DFT results

Compound  Symmetry  Case  Theory  Calculated smallest direct gap [eV]  measured
B7NP6  R3m  -  r2SCAN meta-GGA  1.115  -
rhombohedral S<sub>2</sub>Sb<sub>2</sub>Se  R-3m, No. 166  -  rev-vdW-DF2  0.300  S2Sb2Se (alloy, Pnma): band gap = 1.42 eV (film, optical transmission)
tetragonal Li<sub>2</sub>MgSe<sub>4</sub>Si  I-42m, No. 121  -  SCAN  2.890  -
C13H12Cl2N2OZn  P-1  at 2 GPa  PBEsol+D3(BJ)  2.170  -